Crystal, Space group, Case, Method, Remark, Result, experimental value
Cd4Sn3S7, Imm2, on the lattice of Pb4Sn3S7, HSE06, "doubtful: a control may not isolate what it is meant to, or may not be quite as described", calculated direct band gap 1.384 eV, -
TlAgCdS2, No. 13, -, PBEsol, -, calculated direct band gap 1.732 eV, -
Sc3CuSnSe7, P63, -, HSE06, -, calculated direct band gap 1.718 eV, -
Ag2HfSO6, Fm-3m, at 2.5 GPa, r²SCANh, -, calculated direct band gap 4.060 eV, -
C14H4S12, No. 2, "[010] axis strained by +3%, remaining dimensions unchanged", r²SCAN+D4, "doubtful: the cells may differ in a second way, such as a distortion that only some of them made, so their differences needn't come from the stated change", calculated direct band gap 1.370 eV, -
CH3Cl3Sn, No. 62, +2.4% shear deformation between [001] and [010], GLLB-SC, -, calculated direct band gap 6.220 eV, -
InYAl2N4, No. 156, -1.5% isotropic strain within the (0001) plane, M06-2X, -, calculated direct band gap 5.191 eV, -
Ba2ZnSeO6, No. 166, -, HSE06, -, calculated direct band gap 3.096 eV, -
Ba2SnTe3, No. 15, +1.5% isotropic strain within the (001) plane, B1WC, -, calculated direct band gap 2.568 eV, -
PbZn5S5Se, No. 156, in the HgZn5S5Se lattice, HSE06, -, calculated direct band gap 2.246 eV; hole effective mass (harmonic mean over directions) 0.598 m_e, -
TlGaF6, R-3, "+3% biaxial strain in the (0001) plane, other dimensions held", QSGW, -, calculated direct band gap 8.187 eV, -
ZnSnSb2, I-42d, -1% biaxial strain in the (110) plane, r²SCAN, -, calculated direct band gap 0.198 eV, "unstrained ZnSnSb2 (chalcopyrite, I-42d): band gap 0.4 eV"
BiTaO4, No. 141, -, HSE06, -, calculated direct band gap 4.536 eV; hole effective mass (harmonic mean over directions) 0.703 m_e, "BiTaO4 (P-1): band gap 3.06 eV (powder, UV-vis diffuse reflectance)"
K2TiWN4, No. 82, -, PBEsol0+SOC, -, calculated direct band gap 3.859 eV; G_VRH 30.01 GPa; isotropic Young's modulus in the Voigt–Reuss–Hill (VRH) scheme 77.79 GPa; elastic stiffness coefficient c11 128.3 GPa; elastic stiffness coefficient c12 25.55 GPa; elastic stiffness coefficient c13 45.92 GPa, -
CsLi2Br3, No. 115, -, r²SCAN+SOC, -, calculated direct band gap 5.216 eV, -
ordered Mg0.75Cd0.25O, No. 166, -, MS1, -, calculated direct band gap 2.719 eV, -